DFT results

formula; space group; system; measured; method; calculated smallest direct gap [eV]
LuNbO4; P-4m2; at 5 GPa; -; HSE06 hybrid DFT; 3.518
edgarbaileyite (Hg6Si2O7); -; -2% biaxial strain in the (010) plane; -; HSE06@PBE; 2.704
cubic cadmium selenide; F-43m; +2% biaxial strain in the (001) plane, other dimensions held; unstrained CdSe (zincblende, F-43m): band gap 1.7 eV (300 K); DFT (PBE); 0.367
AuBiCl4; Cmmm; -; -; r2SCAN+D3(BJ); 1.249
CaCd2P2; P-3m1; +1% biaxial strain in the (0001) plane; unstrained CaCd2P2 (P-3m1): band gap 1.58 eV (powder, photoluminescence); HSE06@PBE; 1.605
Pb2TeS; R-3m; -; -; DFT (PBE); 0.736
GeSiN2O; P21; +1.5% biaxial strain in the (100) plane; -; HSE06@PBE; 4.944
TlBiS2 (thallium bismuth sulfide); R-3m; at 2 GPa; TlBiS2 (R-3m) at ambient pressure: band gap 0.4 eV; HSE06@PBE; 0.698
AlAs (aluminum arsenide); -; -1.5% biaxial strain in the (001) plane; unstrained AlAs (F-43m): smallest direct gap 3.1 eV; GW (G0W0@PBE); 2.547
BiSbSe2Te; R3m; -; BiSbSe2Te (tetradymite solid solution, R-3m): band gap 0.3 eV (77 K, scanning tunneling spectroscopy); PBE+D3; 0.339
Al2Sn2O7; C2/m; -; -; mBJ; 3.672
LaZnSbO; P4/nmm; -; -; B3LYP; 0.966
ScAlN2; P-6m2; -; -; DFT-LDA; 1.934
Zr4HfO10; R-3m; -1% biaxial strain in the (0001) plane; -; DFT (PBEsol); 3.738
ScGaO3; C2/m; -; -; DFT (PBE); 3.505
InGaS2; R3m; -; -; HSE06@PBE; 1.710
trigonal tellurium; P3121; +1.5% biaxial strain in the (10-10) plane, other dimensions held; unstrained Te (P3121): band gap 0.33 eV; GW (G0W0@PBE); 0.428
Al2PAs; P3m1; +3.6% biaxial strain in the (0001) plane; -; r2SCAN+D3(BJ); 1.795
Ge2SbS2I3; Cmcm; at 2 GPa; -; TASK; 1.379
Pb2ZrSnS6; Cm; -; -; r2SCAN meta-GGA; 1.915
YAlO3; R-3c; +1.5% biaxial strain in the (0001) plane, other dimensions held; -; PBE0@PBE; 7.640
YLuCl6; -; nanosheet; -; HSE06@PBE; 6.857
Ti3GeO8; Cm; -; -; DFT (PBE); 2.660
HfSnPt2S8; C2/m; -; -; HSE06 hybrid DFT; 1.660
InGa5P6; Cm; +1.2% shear strain between [100] and [001]; -; HSE06@PBE; 1.801
GeSiAs2Cl2; C2; +2.25% biaxial strain in the (001) plane, other dimensions held; -; DFT-LDA; 0.820
rock-salt CaO; Fm-3m; -; smallest direct gap 6.88 eV (NaCl structure, 2 K, at X); HSE06@PBE; 6.020
WMoS3Te; P3m1; -1.5% biaxial strain in the (0001) plane; -; DFT-LDA; 1.113
Mo2SSe2Te; P3m1; at 6 GPa; -; rSCAN; 1.093
Mg3Zn3SSe5; P3m1; -; -; DFT (PBEsol); 1.696
Pb3GeO4; Cm; on the lattice of Sn3GeO4; -; DFT-LDA; 1.574
Sb2O3; Fd-3m; -; Sb2O3 (Pccn): band gap 3.32 eV (powder, UV-Vis diffuse reflectance); HSE06@PBE; 4.212